First-principles data

Task: estimate the PBEsol+SOC result for ZrGe5O3 (P31m).
Answer: calculated energy gap 0.00 eV

Task: estimate the PBE0 result for Cd3Hg3Se2Te4 (C222).
Answer: calculated energy gap 1.16 eV

Q: What does N12 give for Cd1 Hg1 S2 (No. 8)?
A: The calculated energy gap is 0.53 eV.

Q: What does HSE06 give for Al2 Au1 Ga1 La1 (No. 44)?
A: The calculated energy gap is 0.00 eV.

Q: What does GW (G₀W₀@PBEsol) give for hexagonal trilithium phosphide (at 3 gigapascals)?
A: The calculated energy gap is 1.36 eV.

Q: What does r2SCAN+rVV10+SOC give for Cs2 O2 S2 W1 (No. 15) (ε_biax = -0.75% in the (001) plane)?
A: The calculated energy gap is 2.87 eV.

Task: estimate the PBEsol result for fergusonite LaNbO4 (C2/c) (+1.6% uniaxial strain along [001], other dimensions held).
Answer: calculated energy gap 3.65 eV
When unstrained LaNbO4 (monoclinic fergusonite, C2/c) is measured, the band gap is 4.35 eV (powder, UV-vis diffuse reflectance).

Task: estimate the mBJ result for As4 Ga3 In1 (No. 25).
Answer: calculated energy gap 1.12 eV
Experiment gives In0.25Ga0.75As (alloy, F-43m) a band gap of 1.18 eV (film, strained on GaAs, optical measurement).

Task: estimate the optB88-vdW result for Au1 Ti3 (No. 123).
Answer: calculated energy gap 0.00 eV
As measured, Au1 Ti3 (A15, Pm-3n) has a band gap of 0 eV (a metal, no gap).

Task: estimate the PBEsol result for Al2TeSe4 (I4/m) (+1% biaxial strain in the (001) plane).
Answer: calculated energy gap 1.37 eV

Q: What does PBEsol give for Si1 Ta1 Ti1 (No. 63)?
A: The calculated energy gap is 0.00 eV.

Q: What does TPSSh give for Be1 Hg3 Te4 (No. 121)?
A: The calculated energy gap is 0.68 eV.

Task: estimate the HSEsol result for Hf2ZrTeS4Se (Cm).
Answer: calculated energy gap 0.59 eV

Q: What does PBE0 give for wurtzite AlN (P63mc) (+1.5% shear strain between [0001] and [1-100])?
A: The calculated energy gap is 6.50 eV.
When unstrained AlN (adamantine, P63mc) is measured, the band gap is 6.2 eV (300 K).

Q: What does HISS give for Ir3 Ru1 Sr8 (No. 221) (+2% [111] uniaxial strain)?
A: The calculated energy gap is 0.00 eV.

Task: estimate the HSE06+D3 result for beryllium selenide (No. 129).
Answer: calculated energy gap 3.59 eV
As measured, BeSe (F-43m) has a band gap of 4.2 eV.